Computed values

At the DFT (r2SCAN) level, YSrKF6 (space group P-6) shows a ρ of 4.37 g cm⁻³, a ΔE vs. competing phases of 1 meV per atom and an atomization energy per atom of 5.43 eV per atom. At the DFT (LDA) level, Zn2CuRh (space group P4/mmm) shows a volume per atom of 12.3 Å³ per atom. According to r2SCAN+rVV10, CdTl3Cl5 (space group I4/mcm) has a volume per atom of 28.1 Å³ per atom. According to PBEsol, Si with 1 added B and 1 extra Si (configuration 382817) has an energy relative to the starting structure of -0.46 eV. At the optB86b-vdW level, LiRbO (space group P4/nmm) shows an E_exfol of 14.9 meV Å⁻². At the r2SCAN+rVV10 level, GaCl2 (space group Pnna) shows a volume per atom of 26.3 Å³ per atom. Measurements on GaCl2 (Pnna) find a volume of 27.92 Å³/atom (diffraction). According to DFT (r2SCAN), Cs2Al2Si3O10 (space group Fdd2) has a high-frequency dielectric constant ε∞ (r2SCAN) of 2.40. According to drift-diffusion with the PBEsol/HSE06 barrier, the TiC/2.1 nm HfO2/0.5 nm SiO2 gate stack with 1 Al in the cap plane, 3 vacancies in the oxygen plane, 4 vacancies in the contact plane, and 3 N and 1 O in the second plane has a threshold voltage Vth of 0.709 V and a Qch/q of 0.351 10¹²/cm². At the r2SCAN+rVV10 level, MgBrCl (space group P-3m1) shows a theoretical offset of the lowest direct gap above the band gap Eg in a free-standing single layer of 0.00 eV, an isolated-layer ionization energy IE (work function if metallic) of 7.63 eV, a vacuum potential step across an isolated monolayer of 0.11 eV, a theoretical Eg(monolayer) − Eg(bulk) of 0.42 eV and an isolated-layer net areal moment density m/A of 0 μB per nm². At the PBEsol level, Ge: germanium with 2 O added and 1 Ge removed, in charge state −2, structure f4db82 shows an energy relative to the starting structure of 0.12 eV. At the r2SCAN+rVV10 level, ZrAsTe (space group Immm) shows a volume per atom of 23.7 Å³ per atom. At the vdW-DF-cx level, Hf2Br6Cl (space group C2/m) shows a volume per atom of 30.3 Å³ per atom.